Computed values

PaCsS3 [P63/mmc]
functional: HSE06 hybrid DFT
computed band gap: 2.07 eV

TlCl2 [I41/a]
functional: HSE06 hybrid DFT
computed band gap: 3.15 eV

TiCuNaS3 [Pnma]
functional: r2SCAN meta-GGA
computed band gap: 0.87 eV

Ra2ScNbO6 [R-3m]
functional: r2SCAN meta-GGA
computed band gap: 2.92 eV

CeSrN2 [Pmm2]
functional: HSE06 hybrid DFT
computed band gap: 0.65 eV

UTh3Sb5 [P63/mcm]
functional: r2SCAN+rVV10
computed band gap: 0.00 eV

Th3P4-type U3As4 [I-43d]
functional: DFT (PBE)
computed band gap: 0.00 eV
experiment: band gap = 0 eV (a metal, no gap)

AcNaTeF2 [R-3m]
functional: HSE06 hybrid DFT
computed band gap: 3.57 eV

V2CrO5 [Cmc21]
functional: r2SCAN+U
computed band gap: 0.72 eV

CsLuSiS4 [P21]
functional: HSEsol
computed band gap: 3.93 eV

1T-NiTe2
functional: r2SCAN meta-GGA
computed band gap: 0.00 eV
experiment: band gap = 0 eV (a metal, no gap)

KH2I2 [P-4m2]
functional: HSE06 hybrid DFT
computed band gap: 2.06 eV

ErKTe2 [R-3m]
functional: HSE06 hybrid DFT
remark: 4f levels left out
computed band gap: 1.95 eV

Si5O7Cl6 [C2]
functional: r2SCAN meta-GGA
computed band gap: 6.48 eV

TbBa2SbO6 [Fm-3m]
functional: HSE06 hybrid DFT
remark: 4f levels left out
computed band gap: 5.90 eV

delafossite ScAgO2
functional: r2SCANh
computed band gap: 3.32 eV
experiment: optical gap = 3.8 eV (powder, diffuse reflectance)